Within HSE06@PBE, a two-dimensional structure of trigonal CdH₂O₂ in P-3m1, trigonal (layer count 2) is found to have a calculated band gap of 3.64 eV. In the lab, CdH2O2 (P-3m1) shows a band gap of 4.45 eV (nanostructure, 40 nm, optical absorption). Within revPBE, the (110) zinc-blende indium monoantimonide surface (t_film = 4.7 Å) is found to have a calculated band gap of 1.10 eV. In the lab, bulk InSb (cubic, F-43m) shows a band gap of 0.18 eV (300 K). hexagonal zinc monosulfide was studied in PBE0@PBE, where its calculated band gap equals 4.21 eV. In the lab, it shows a band gap of 3.91 eV (2H, 2 K, gap at Gamma). orthorhombic GeSc₂Se₂Te₂ in Pmm2, orthorhombic was studied in HSE06, where its calculated band gap equals 0.69 eV.